Calculated properties

formula	space group	case	functional	cell volume per atom [A^3/atom]	lab value
WCr<sub>2</sub>PtC	P4/mmm	(001) in-plane biaxial strain of +1%	PBEsol	12.3	-
Ag<sub>8</sub>In<sub>2</sub>SnPbSb<sub>4</sub>	Cmmm	-	SG4	22.3	-
Sr<sub>4</sub>SbNBr<sub>2</sub>	P2<sub>1</sub>/m	-	r²SCAN	31.7	-
HfTaNb	P3m1	-	PBEsol	18.7	-
lanthanum monobismuthide (LaBi)	P4/mmm	external pressure of 4.5 GPa	PBEsol	28.9	-
Ga<sub>2</sub>Se<sub>2</sub>Te	I4<sub>1</sub>md	(100) in-plane biaxial strain of -1%	r²SCAN	28.7	unstrained Ga2Se2Te (I41md): volume 28.26 Å³/atom (diffraction)
Ti<sub>5</sub>W<sub>4</sub>	P-3m1	-	PBEsol	15.8	-
Hf<sub>2</sub>ZrN<sub>2</sub>	R3m	external pressure of 2.5 GPa	r²SCAN	13.9	-
InBAs<sub>2</sub>	R3m	-	MACE-MPA-0 (machine-learned potential)	21.4	-
HfTi3CN2	P1	-	MACE-MPA-0 (machine-learned potential)	11.8	-
CaIn<sub>2</sub>GeO<sub>6</sub>	R3	ordered, space group R3, 80% unlike pairs	MACE-MPA-0 (machine-learned potential)	12.4	-
Sn<sub>2</sub>Mo<sub>2</sub>Se<sub>3</sub>Te<sub>5</sub>	Cm	external pressure of 8 GPa	r²SCAN+rVV10	23.5	-
Pd<sub>6</sub>MnNiS<sub>8</sub>	P2/m	under uniaxial strain of -0.5% in the [100] direction	PBEsol	16.6	-
Ga2AlAsN2	C2221	-	rev-vdW-DF2	14.8	-
GeSiO<sub>4</sub>	C222<sub>1</sub>	(010) in-plane biaxial strain of +1%	PBEsol	14.9	-
CoAu4Mg3	I4/mmm	-	r²SCAN	16.5	-
iridium monoboride (IrB)	P-6m2	-	LDA	10.4	-
C<sub>3</sub>H<sub>3</sub>BrN<sub>2</sub>O<sub>3</sub>	P2<sub>1</sub>/m	-	HSE06+D3	12.3	-
Ca<sub>4</sub>SiGeO<sub>8</sub>	Cmmm	-	rigid-ion Morse (force field)	11.4	-
perovskite MgGeO3	Pnma	-	MACE-MPA-0 (machine-learned potential)	9.5	MgGeO3 (C2/c): volume 10.88 Å³/atom (293 K, diffraction)
NiIr<sub>3</sub>Ga<sub>4</sub>	Im-3m	-	BEEF-vdW	14.1	-
C<sub>6</sub>H<sub>8</sub>Al<sub>2</sub>O<sub>4</sub>	P-1	external pressure of 1.5 GPa	PET-OMat-S+D3(BJ) (machine-learned potential)	8.9	-
V<sub>11</sub>Mo	Immm	-	PET-MAD-S 1.6 (machine-learned potential)	13.7	-
La<sub>2</sub>Fe<sub>17</sub>	R-3m	-	PBEsol	12.9	-